Simulation summary

Measurements on NaF (Fm-3m) find a band gap of 11.6 eV (NaCl structure). Within LAK, rock-salt NaF (space group Fm-3m) is found to have a calculated max. energy gap near EF of 6.900 eV and a calculated E_gap (HOMO-LUMO) of 6.900 eV.

Within r²SCAN, MgSnSTe (space group R3m) (remark: doubtful: it includes the strain energy of another functional's geometry) is found to have a formation enthalpy of -0.73 eV atom⁻¹.

Within r²SCAN, a (010)-oriented surface of tungsten niobium oxide (WNbO4) (space group Cmmm) (3.5 Å film) is found to have an electronic DOS in a window of about ±0.2 eV centered on the Fermi energy of 0.462 states/eV per atom.

Within DFT-LDA, potassium palladium chloride (K2PdCl4) (space group P4/mmm) (remark: doubtful) is found to have a directionally averaged hole effective mass (harmonic mean) of 2.585 m_e.

Sb substituting for S (next to 3 Cr and 1 Cu) in CuAlCr4S8 (space group I-4m2) (1 in 16) was studied in B3LYP, where its calculated max. energy gap near EF equals 0.861 eV, its calculated E_gap (HOMO-LUMO) equals 0.861 eV, its net spin magnetic moment per cell equals 23 μB and its largest on-site spin moment equals 3.072 μB.

The (11-20) surface of GaAl2PAs2 (space group P3m1) (5.9 Å film) was studied in rev-vdW-DF2, where its conduction band minimum below the vacuum level equals 5.17 eV.

Within DFT-LDA, intermetallic Co3Al2Fe (space group P-3m1) is found to have an electronic DOS in a window of about ±0.4 eV centered on the Fermi energy of 0.485 states/eV per atom, a near-EF spin polarization of 5.31 % and a largest on-site spin moment of 2.847 μB.

Within PBE+D3(BJ), a sheet of Nb2O5 (space group P21/m) (1 layer) is found to have an average nearest-neighbour interatomic distance of 1.838 angstrom, a separation of the outermost nuclei along the surface normal of 7.645 angstrom, an a-axis length of 3.808 angstrom and a lattice constant b of 6.683 angstrom.

A Ta-for-Mo substitution (Ta_Mo) in wulfenite (PbMoO4) (1 in 4) was studied in GGA-PBE (remark: doubtful: the moment doesn't fit the electron count, so bands are partly filled on this k-mesh), where its net spin magnetic moment per cell equals 0.511 μB and its largest on-site spin moment equals 0.049 μB.

Within PET-OMat-S (machine-learned potential), a (110)-oriented surface of tungsten molybdenum nitride (WMoN) (space group P2/m) (7.4 Å film) is found to have a surface formation energy of 2.19 J m-2.

Within HSE, a (100)-oriented surface of monoclinic AlNbO4 (space group C2/m) (5.8 Å film) is found to have an ionization potential of 8.66 eV.

Experiment gives Pd (fcc, Fm-3m) a mean surface energy of 2.1 J/m². A (111)-oriented surface of Pd (space group Fm-3m) (15.7 Å film) was studied in optB86b-vdW (remark: doubtful: it includes the strain energy of another functional's geometry), where its surface formation energy equals 1.74 J m-2.

Within PBE+D3(BJ), a neutral Te self-interstitial (Te_i) in tellurantimony (Sb2Te3) (35-atom cell, Sb-rich) is found to have a formation energy E_f of 2.57 eV.

A (11-20)-oriented surface of ordered Na1.5Li1.5Sb (space group P3m1) (12.7 Å film) was studied in MACE-MPA-0 (machine-learned potential), where its surface formation energy equals 0.33 J m-2.

Within AM05, a Te-for-Bi substitution (Te_Bi) in cubic Li3Bi (1 in 8) (remark: doubtful: the moment doesn't fit the electron count, so bands are partly filled on this k-mesh) is found to have a net spin magnetic moment per cell of 0.744 μB and a largest on-site spin moment of 0.017 μB.

Experiment gives HfO2 (monoclinic, P21/c) a band gap of 5.7 eV. HfO2 (space group Pca21) was studied in GGA-PBE, where its calculated max. energy gap near EF equals 4.553 eV and its calculated E_gap (HOMO-LUMO) equals 4.553 eV.

In the lab, Cu3SbSe4 (I-42m) shows a formation enthalpy of -178.6 kJ/mol (powder, 298 K, EMF). Within GGA-PBE, Cu3SbSe4 (space group I-42m) is found to have a formation enthalpy of -0.18 eV atom⁻¹.

Within DFT-LDA, a sheet of GeTe is found to have an ionization potential of 4.26 eV.

Within rev-vdW-DF2, Cl substituting for C in TiNbCN (space group R3m) (25% Cl) is found to have an electronic DOS in a window of about ±0.4 eV centered on the Fermi energy of 0.429 states/eV per atom.

A (010)-oriented surface of AlBNP (space group Cm) (6.1 Å film) was studied in GGA-PBE, where its conduction band minimum below the vacuum level equals 3.71 eV.

Within DFT-LDA, Cd2Zn8Te5SSe4 (space group Pm) is found to have an electron band mass of 0.08 m_e.

Within GGA-PBEsol, a (110) film of W (about 11 Å thick, with Ti for the outermost W) is found to have a net magnetization of 0.15 μB per atom.

A P-for-Se substitution (P_Se) (site 5 of 7) in W2Mo2SSe7 (space group Pm) (1 in 14) was studied in r²SCAN+D3(BJ), where its ΔE_sub equals 1.33 eV.

Within PBE+D3(BJ), a sheet of tantalum tungsten selenide (TaWSe4) (space group C2/m) (2 layers) is found to have an electron work function of 5.32 eV.